{"formula": "BaMg2Sb2", "sg": "P-3m1", "xc": "PET-MAD-S 1.6+D3(BJ) (machine-learned potential)", "volume [Å³ per atom]": 31.8, "experiment": "volume 31.92 Å³/atom (diffraction)"}
{"formula": "TiTaNbAl5", "sg": "P4/mmm", "xc": "DFT-PBEsol", "volume [Å³ per atom]": 15.9}